{"compound": "MgGa2SeSTe2", "space_group": "P1", "method": "DFT-r2SCAN", "density [g/cm³]": 4.456, "average nearest-neighbor distance [angstrom]": 2.439, "unit-cell parameter a [angstrom]": 5.868, "b [angstrom]": 6.018, "c lattice constant [angstrom]": 6.880, "average distance from Se to its 3 nearest neighbors [angstrom]": 2.487}
{"compound": "Ag5In3", "space_group": "Amm2", "method": "DFT-r2SCAN", "density [g/cm³]": 9.534, "average nearest-neighbor distance [angstrom]": 2.931, "unit-cell parameter a [angstrom]": 4.744, "b [angstrom]": 6.137, "c lattice constant [angstrom]": 10.57, "average distance from Ag to its 12 nearest neighbors [angstrom]": 3.004}
{"compound": "Co2GeHfSi", "space_group": "Cmcm", "method": "DFT-r2SCAN", "density [g/cm³]": 9.694, "average nearest-neighbor distance [angstrom]": 2.356, "unit-cell parameter a [angstrom]": 5.293, "b [angstrom]": 9.723, "c lattice constant [angstrom]": 5.286, "average distance from Si to its 5 nearest neighbors [angstrom]": 2.239}
{"compound": "FeO6OsSr", "space_group": "P312", "method": "DFT-PBEsol", "remark": "doubtful", "density [g/cm³]": 6.097, "average nearest-neighbor distance [angstrom]": 1.941, "unit-cell parameter a [angstrom]": 5.078, "c lattice constant [angstrom]": 5.240, "average distance from Os to its 6 nearest neighbors [angstrom]": 1.917, "average distance from Fe to its 6 nearest neighbors [angstrom]": 1.863}
{"compound": "Ir2Rh2Zn2AlIn", "space_group": "P-42m", "method": "DFT-r2SCAN", "density [g/cm³]": 12.61, "average nearest-neighbor distance [angstrom]": 2.610, "unit-cell parameter a [angstrom]": 6.104, "c lattice constant [angstrom]": 6.100, "average distance from Al to its 8 nearest neighbors [angstrom]": 2.618, "average distance from In to its 8 nearest neighbors [angstrom]": 2.679}
{"compound": "Hf4NiGe", "space_group": "I422", "method": "DFT-r2SCAN", "density [g/cm³]": 12.66, "average nearest-neighbor distance [angstrom]": 2.729, "average distance from Ge to its 10 nearest neighbors [angstrom]": 2.746, "average distance from Ni to its 10 nearest neighbors [angstrom]": 2.746}
{"compound": "Ge3NiPd3Si", "space_group": "Pm", "method": "DFT-r2SCAN", "density [g/cm³]": 8.560, "average nearest-neighbor distance [angstrom]": 2.427, "unit-cell parameter a [angstrom]": 5.597, "b [angstrom]": 3.516, "c lattice constant [angstrom]": 6.151, "lattice angle β of the conventional cell [deg]": 90.05}
{"compound": "Hf3ZrRu4Co16", "space_group": "P-43m", "method": "DFT-r2SCAN", "density [g/cm³]": 10.70, "average nearest-neighbor distance [angstrom]": 2.507, "unit-cell parameter a [angstrom]": 6.742, "average distance from Zr to its 16 nearest neighbors [angstrom]": 2.834, "average distance from Hf to its 16 nearest neighbors [angstrom]": 2.822}
{"compound": "As8Ca4CuMn5Ni2", "space_group": "Fmm2", "method": "DFT-r2SCAN", "density [g/cm³]": 5.336, "average nearest-neighbor distance [angstrom]": 2.577, "unit-cell parameter a [angstrom]": 8.618, "b [angstrom]": 9.076, "c lattice constant [angstrom]": 19.34, "average distance from Cu to its 4 nearest neighbors [angstrom]": 2.471}
{"compound": "AlIn2PdRh2Zr3", "space_group": "Amm2", "method": "DFT-r2SCAN", "density [g/cm³]": 8.401, "average nearest-neighbor distance [angstrom]": 2.672, "unit-cell parameter a [angstrom]": 3.434, "b [angstrom]": 13.07, "c lattice constant [angstrom]": 7.421, "average distance from Al to its 4 nearest neighbors [angstrom]": 2.587}
{"compound": "CSi4Ta2Zr4", "space_group": "C2/m", "method": "DFT-r2SCAN", "density [g/cm³]": 6.870, "average nearest-neighbor distance [angstrom]": 2.401, "unit-cell parameter a [angstrom]": 6.477, "b [angstrom]": 10.79, "c lattice constant [angstrom]": 6.324, "lattice angle β of the conventional cell [deg]": 111.5}
{"compound": "CoCu2Hf2IrSc2", "space_group": "P-4m2", "method": "DFT-PBEsol", "density [g/cm³]": 10.66, "average nearest-neighbor distance [angstrom]": 2.743, "average distance from Ir to its 8 nearest neighbors [angstrom]": 2.773, "average distance from Co to its 8 nearest neighbors [angstrom]": 2.733}
{"compound": "ZrSnGe2Si4O16", "space_group": "Cm", "method": "DFT-r2SCAN", "density [g/cm³]": 5.383, "average nearest-neighbor distance [angstrom]": 1.831, "unit-cell parameter a [angstrom]": 8.751, "b [angstrom]": 5.716, "c lattice constant [angstrom]": 9.935, "lattice angle β of the conventional cell [deg]": 116.1}
{"compound": "Hg2Se3Sn4Te3", "space_group": "Pm", "method": "DFT-HSE06", "density [g/cm³]": 6.648, "average nearest-neighbor distance [angstrom]": 2.803, "unit-cell parameter a [angstrom]": 7.672, "b [angstrom]": 4.429, "c lattice constant [angstrom]": 11.28, "lattice angle β of the conventional cell [deg]": 102.9}
{"compound": "Ag2CdPd", "space_group": "P4/mmm", "method": "DFT-r2SCAN", "density [g/cm³]": 10.53, "average nearest-neighbor distance [angstrom]": 2.862, "average distance from Ag to its 12 nearest neighbors [angstrom]": 2.895, "average distance from Pd to its 12 nearest neighbors [angstrom]": 2.895}
{"compound": "Ir4Ni4Pd", "space_group": "I4/mmm", "method": "DFT-r2SCAN", "density [g/cm³]": 15.92, "average nearest-neighbor distance [angstrom]": 2.563, "unit-cell parameter a [angstrom]": 7.836, "c lattice constant [angstrom]": 3.771, "average distance from Ni to its 12 nearest neighbors [angstrom]": 2.615, "average distance from Pd to its 12 nearest neighbors [angstrom]": 2.666}
{"compound": "Hf3Nb4Ta4Zr", "space_group": "Cm", "method": "DFT-r2SCAN", "density [g/cm³]": 12.33, "average nearest-neighbor distance [angstrom]": 2.856, "unit-cell parameter a [angstrom]": 14.47, "b [angstrom]": 4.737, "c lattice constant [angstrom]": 8.214, "lattice angle β of the conventional cell [deg]": 124.6}
{"compound": "GeRu6Si3W2", "space_group": "I4mm", "method": "DFT-r2SCAN", "density [g/cm³]": 11.73, "average nearest-neighbor distance [angstrom]": 2.536, "unit-cell parameter a [angstrom]": 4.079, "c lattice constant [angstrom]": 19.23, "average distance from Si to its 8 nearest neighbors [angstrom]": 2.509, "average distance from Ge to its 8 nearest neighbors [angstrom]": 2.529}
{"compound": "LuN12W4Y3", "space_group": "C2", "method": "DFT-HSE06", "density [g/cm³]": 7.391, "average nearest-neighbor distance [angstrom]": 1.914, "unit-cell parameter a [angstrom]": 11.01, "b [angstrom]": 9.505, "c lattice constant [angstrom]": 6.216, "lattice angle β of the conventional cell [deg]": 111.7}
{"compound": "Nb6AlGa", "space_group": "Pm-3", "method": "DFT-r2SCAN", "density [g/cm³]": 7.856, "average nearest-neighbor distance [angstrom]": 2.637, "unit-cell parameter a [angstrom]": 5.171, "average distance from Al to its 12 nearest neighbors [angstrom]": 2.883, "average distance from Ga to its 12 nearest neighbors [angstrom]": 2.898}
{"compound": "Li6NbO8Ta", "space_group": "Pm", "method": "DFT-PBEsol", "density [g/cm³]": 4.138, "average nearest-neighbor distance [angstrom]": 1.894, "unit-cell parameter a [angstrom]": 4.824, "b [angstrom]": 6.543, "c lattice constant [angstrom]": 5.638, "lattice angle β of the conventional cell [deg]": 90.00}
{"compound": "AsFr8Hg2P3", "space_group": "Pm", "method": "DFT-HSE06", "density [g/cm³]": 5.751, "average nearest-neighbor distance [angstrom]": 3.145, "unit-cell parameter a [angstrom]": 10.33, "b [angstrom]": 6.376, "c lattice constant [angstrom]": 11.04, "lattice angle β of the conventional cell [deg]": 110.9}
{"compound": "As6BGa5", "space_group": "Pm", "method": "DFT-r2SCAN", "remark": "doubtful: two programs disagree under PBEsol", "density [g/cm³]": 5.296}
{"compound": "CoNb6Ta2", "space_group": "Immm", "method": "DFT-r2SCAN", "density [g/cm³]": 10.54, "average nearest-neighbor distance [angstrom]": 2.769, "unit-cell parameter a [angstrom]": 3.298, "b [angstrom]": 9.621, "c lattice constant [angstrom]": 9.715, "average distance from Ta to its 14 nearest neighbors [angstrom]": 3.020}
{"compound": "FeNiMn12Pd2", "space_group": "Amm2", "method": "DFT-PBEsol", "remark": "doubtful", "density [g/cm³]": 9.360, "average nearest-neighbor distance [angstrom]": 2.420, "unit-cell parameter a [angstrom]": 8.062, "b [angstrom]": 5.031, "c lattice constant [angstrom]": 8.632, "average distance from Fe to its 12 nearest neighbors [angstrom]": 2.519}
{"compound": "AcLaTe4Tl2", "space_group": "P2/m", "method": "DFT-HSE06", "density [g/cm³]": 6.756, "average nearest-neighbor distance [angstrom]": 3.331, "unit-cell parameter a [angstrom]": 8.199, "b [angstrom]": 4.733, "c lattice constant [angstrom]": 8.585, "lattice angle β of the conventional cell [deg]": 108.5}
{"compound": "Al2GeNi4Si5", "space_group": "P1", "method": "DFT-r2SCAN", "density [g/cm³]": 5.287, "average nearest-neighbor distance [angstrom]": 2.378, "unit-cell parameter a [angstrom]": 5.499, "b [angstrom]": 5.506, "c lattice constant [angstrom]": 5.886, "average distance from Ge to its 4 nearest neighbors [angstrom]": 2.444}
{"compound": "Si3Ge5", "space_group": "Cm", "method": "DFT-r2SCAN", "density [g/cm³]": 4.291, "average nearest-neighbor distance [angstrom]": 2.402, "unit-cell parameter a [angstrom]": 14.65, "b [angstrom]": 3.925, "c lattice constant [angstrom]": 6.798, "lattice angle β of the conventional cell [deg]": 117.6}
{"compound": "Ba3Sr3La2In8", "space_group": "I4/mmm", "method": "DFT-r2SCAN", "density [g/cm³]": 5.583, "average nearest-neighbor distance [angstrom]": 3.517, "unit-cell parameter a [angstrom]": 5.798, "c lattice constant [angstrom]": 33.11, "average distance from Sr to its 8 nearest neighbors [angstrom]": 3.612, "average distance from Ba to its 8 nearest neighbors [angstrom]": 3.612}
{"compound": "GdCoBC", "space_group": "Cc", "method": "DFT-PBEsol", "density [g/cm³]": 7.896, "average nearest-neighbor distance [angstrom]": 1.872, "unit-cell parameter a [angstrom]": 5.285, "b [angstrom]": 5.280, "c lattice constant [angstrom]": 7.315, "lattice angle β of the conventional cell [deg]": 99.96}
{"compound": "AgGaSe2", "space_group": "Pna21", "observed": "AgGaSe2 (Pna21): a = 6.824, b = 8.346, c = 6.669 Å (nanostructure, powder XRD, on the paper's own axes); AgGaSe2 (chalcopyrite, I-42d): density 5.84 g/cm³ (X-ray)", "method": "DFT-HSE06", "density [g/cm³]": 5.525, "average nearest-neighbor distance [angstrom]": 2.474, "unit-cell parameter a [angstrom]": 7.021, "b [angstrom]": 8.444, "c lattice constant [angstrom]": 6.805, "average distance from Ga to its 4 nearest neighbors [angstrom]": 2.426}
{"compound": "AlIn7P2Sb6", "space_group": "Pm", "method": "DFT-r2SCAN", "density [g/cm³]": 5.262, "average nearest-neighbor distance [angstrom]": 2.702, "unit-cell parameter a [angstrom]": 7.768, "b [angstrom]": 4.482, "c lattice constant [angstrom]": 14.94, "lattice angle β of the conventional cell [deg]": 99.96}